Crystal	Symmetry	System	Method	Remark	Result	lab value
CS2	Cmce, #64	at 1.5 GPa	rev-vdW-DF2	-	calculated minimum vertical band gap 2.411 eV	-
Ba-Pt-Cu-Zn compound BaPtCuZn	R3m, #160	-	HSE06	doubtful: it includes the strain energy of another functional's geometry	formation energy from the elements -0.52 eV atom⁻¹	-
C7GeSi6	I-4m2, #119	-	rev-vdW-DF2	-	calculated VBM–CBM gap 1.38 eV	-
zirconium sulfide ZrS	P4/nmm, #129	-	optB88-vdW	-	atomic volume 18.0 Å³ per atom	volume = 19.88 Å³/atom (diffraction)
Y-Pt-Ag compound Y3PtAg2	P4/mmm, #123	-	r2SCAN	-	DOS near EF (about ±0.4 eV) 0.649 states/eV per atom; largest normal-mode wavenumber at the simulation cell's Brillouin-zone center 175.1 cm^-1	-
La-Cu-Zn compound LaCuZn2	R3m, #160	on the lattice of LaPtZn2	vdW-DF-C09	-	DOS near EF (about ±0.2 eV) 0.720 states/eV per atom; avg. Fermi velocity vF 3.654 10⁵ m/s	-
MgCd2PClI2	Pm	-	r²SCAN+SOC	-	formation energy from the elements -0.92 eV atom⁻¹	-
La-In compound La7In	Fm-3m, #225	-	r2SCAN	-	atomic volume 34.1 Å³ per atom	-